| crystal | symmetry | system | theory | remark | result | expt. |
|---|---|---|---|---|---|---|
| tetragonal CdPb₃SeTe₃ | P4/mmm | - | PET-OMat-S (machine-learned potential) | - | shear modulus (Hill average) 19.73 GPa; Young's modulus (Hill average) 50.76 GPa; elastic constant C11 94.56 GPa; elastic constant C12 14.92 GPa; elastic constant C13 12.13 GPa; elastic constant C33 88.98 GPa | - |
| rhombohedral ScInO₃ | R3c | - | r2SCAN+D3(BJ)-ATM | - | shear modulus (Hill average) 76.67 GPa; Young's modulus (Hill average) 202.1 GPa; elastic constant C11 312.6 GPa; elastic constant C12 160.6 GPa; elastic constant C13 124.0 GPa | - |
| cubic ScZn₃Ag₄ | Im3̄m | - | PET-OMat-S (machine-learned potential) | - | shear modulus (Hill average) 13.34 GPa; Young's modulus (Hill average) 37.82 GPa; elastic constant C11 79.84 GPa; elastic constant C12 75.26 GPa; elastic constant C44 34.25 GPa | - |
| tetragonal CrMnS₂ | P4/mmm | - | SevenNet-l3i5 (machine-learned potential) | - | shear modulus (Hill average) 34.89 GPa; Young's modulus (Hill average) 90.70 GPa; elastic constant C11 118.8 GPa; elastic constant C12 64.99 GPa; elastic constant C13 40.50 GPa; elastic constant C33 150.3 GPa | - |
| Ta3V2N5 | Amm2 | - | MACE-MPA-0 (machine-learned potential) | - | shear modulus (Hill average) 134.7 GPa; Young's modulus (Hill average) 355.3 GPa; Poisson's ratio (Hill average) 0.319; longitudinal speed of sound in a polycrystal 6.575 km/s; transverse speed of sound in a polycrystal 3.390 km/s; elastic Debye temperature 522.4 K | - |
| trigonal Cu₂InAlO₄ | P3̄m1 | - | GGA-PBEsol | - | shear modulus (Hill average) 48.29 GPa; Young's modulus (Hill average) 130.9 GPa; elastic constant C11 199.3 GPa; elastic constant C12 85.53 GPa; elastic constant C13 111.3 GPa | - |
| trigonal Ga₃P₂As | P3m1 | in the unit cell of In₃P₂As | MACE-MPA-0 (machine-learned potential) | - | shear modulus (Hill average) 27.36 GPa; Young's modulus (Hill average) 53.60 GPa; elastic constant C11 55.30 GPa; elastic constant C12 -0.41 GPa; elastic constant C13 -3.90 GPa; elastic constant C33 60.32 GPa | - |
| Au2Pb | Fd-3m | - | GGA-PBE | - | shear modulus (Hill average) 21.78 GPa; Young's modulus (Hill average) 60.29 GPa; elastic constant C11 113.0 GPa; elastic constant C12 73.64 GPa; elastic constant C44 23.31 GPa | - |
| hexagonal CdS | - | - | GGA-PBE | - | shear modulus (Hill average) 17.18 GPa; Young's modulus (Hill average) 46.59 GPa; elastic constant C11 78.46 GPa; elastic constant C12 45.17 GPa; elastic constant C13 37.86 GPa | shear modulus = 15 GPa (hexagonal, polycrystal, 293 K), Young's modulus = 45 GPa, C11 = 90.7 GPa, C12 = 58.1 GPa (wurtzite, 300 K), C13 = 47.9 GPa (hexagonal, single crystal, 293 K, ultrasonic) |
| β-brass (CuZn) | Pm-3m | - | PET-MAD-S 1.6 (machine-learned potential) | - | shear modulus (Hill average) 35.26 GPa; Young's modulus (Hill average) 96.11 GPa; elastic constant C11 123.5 GPa; elastic constant C12 113.4 GPa; elastic constant C44 94.63 GPa; Poisson's ratio (Hill average) 0.363 | shear modulus = 36.9 GPa (298 K, Hill average of single-crystal elastic constants, ultrasonic), C11 = 127.9 GPa (beta-brass, single crystal, 298 K, ultrasonic pulsing), C12 = 109.7 GPa (single crystal), C44 = 82.2 GPa (beta-brass, single crystal, 298 K, ultrasonic pulsing), Poisson's ratio = 0.356 (298 K, adiabatic, Hill average of single-crystal elastic constants, ultrasonic); CuZn (bcc): Young's modulus = 98.067 GPa (polycrystal) |
| cubic perovskite KTaO₃ | - | - | GGA-PBEsol | - | shear modulus (Hill average) 128.9 GPa; Young's modulus (Hill average) 319.1 GPa; Poisson's ratio (Hill average) 0.238; longitudinal speed of sound in a polycrystal 7.302 km/s; transverse speed of sound in a polycrystal 4.281 km/s; elastic Debye temperature 606.3 K | shear modulus = 124 GPa, Young's modulus = 316 GPa, Poisson's ratio = 0.27, Debye temperature = 311 K (single crystal) |
| tetragonal In₂NAs | P4̄m2 | - | GGA-PBE | - | shear modulus (Hill average) 25.04 GPa; Young's modulus (Hill average) 67.40 GPa; elastic constant C11 103.0 GPa; elastic constant C12 56.91 GPa; elastic constant C13 60.77 GPa; elastic constant C33 93.19 GPa | - |
| TaNbN2 | P3m1 | - | PET-OMAD-S (machine-learned potential) | - | shear modulus (Hill average) 46.90 GPa; Young's modulus (Hill average) 132.4 GPa; elastic constant C11 271.8 GPa; elastic constant C12 202.8 GPa; elastic constant C13 220.1 GPa; elastic constant C33 519.6 GPa | - |
| monoclinic Ta₃Mo₂CrN₆ | C2/m | - | PET-OMat-S (machine-learned potential) | - | shear modulus (Hill average) 185.8 GPa; Young's modulus (Hill average) 468.1 GPa | - |
| trigonal Hg₃SeTe₂ | P3m1 | - | GGA-PBE | doubtful: the k-mesh, or the interpolation on it, may be too coarse | shear modulus (Hill average) 11.58 GPa; Young's modulus (Hill average) 31.39 GPa; elastic constant C11 54.40 GPa; elastic constant C12 30.39 GPa; Poisson's ratio (Hill average) 0.355; longitudinal speed of sound in a polycrystal 2.634 km/s | - |
| tetragonal TaRuC₂ | P4/mmm | - | PET-OMat-S (machine-learned potential) | - | shear modulus (Hill average) 99.82 GPa; Young's modulus (Hill average) 269.6 GPa; elastic constant C11 438.2 GPa; elastic constant C12 330.9 GPa; elastic constant C13 154.7 GPa; elastic constant C33 553.5 GPa | - |
| NbP | P-6m2 | - | PET-OMat-S (machine-learned potential) | - | shear modulus (Hill average) 116.0 GPa; Young's modulus (Hill average) 287.4 GPa; elastic constant C11 266.1 GPa; elastic constant C12 117.0 GPa; elastic constant C13 123.5 GPa; elastic constant C33 434.1 GPa | - |
| orthorhombic Au₂In₂SnSb | Pmm2 | - | MACE-MPA-0 (machine-learned potential) | - | shear modulus (Hill average) 7.34 GPa; Young's modulus (Hill average) 21.15 GPa; Poisson's ratio (Hill average) 0.441; longitudinal speed of sound in a polycrystal 2.749 km/s; transverse speed of sound in a polycrystal 0.891 km/s; elastic Debye temperature 102.1 K | - |
| hexagonal BaIn₂P₂ | P6₃/mmc | - | RPBE | - | shear modulus (Hill average) 28.47 GPa; Young's modulus (Hill average) 69.85 GPa; elastic constant C11 81.87 GPa; elastic constant C12 22.11 GPa; elastic constant C13 22.08 GPa; elastic constant C33 87.08 GPa | - |
| Ge3Si | P-4m2 | - | GGA-PBEsol | - | shear modulus (Hill average) 53.36 GPa; Young's modulus (Hill average) 129.2 GPa; elastic constant C11 153.4 GPa; elastic constant C12 21.70 GPa; elastic constant C13 48.17 GPa | - |
| trigonal YScGaN₃ | P3m1 | - | PET-OMAD-S (machine-learned potential) | - | shear modulus (Hill average) 72.50 GPa; Young's modulus (Hill average) 192.6 GPa; elastic constant C11 333.8 GPa; elastic constant C12 138.7 GPa; elastic constant C13 92.58 GPa; elastic constant C33 365.9 GPa | - |
| orthorhombic GaAlPBi | Pmm2 | - | GGA-PBE | - | shear modulus (Hill average) 29.43 GPa; Young's modulus (Hill average) 74.37 GPa; Poisson's ratio (Hill average) 0.264; longitudinal speed of sound in a polycrystal 4.168 km/s; transverse speed of sound in a polycrystal 2.361 km/s; elastic Debye temperature 262.3 K | - |
| tetragonal LiNiO₂ | P4/mmm | - | SevenNet-0 (machine-learned potential) | - | shear modulus (Hill average) 62.36 GPa; Young's modulus (Hill average) 163.6 GPa; elastic constant C11 204.3 GPa; elastic constant C12 106.5 GPa; elastic constant C13 86.73 GPa; elastic constant C33 358.0 GPa | - |
| monoclinic ordered AlP₀.₈As₀.₂ | Cm | - | GFN1-xTB (tight binding) | - | shear modulus (Hill average) 36.50 GPa; Young's modulus (Hill average) 93.17 GPa; Poisson's ratio (Hill average) 0.276; Vickers hardness (empirical estimate) 5.511 GPa; longitudinal speed of sound in a polycrystal 6.762 km/s; transverse speed of sound in a polycrystal 3.759 km/s | - |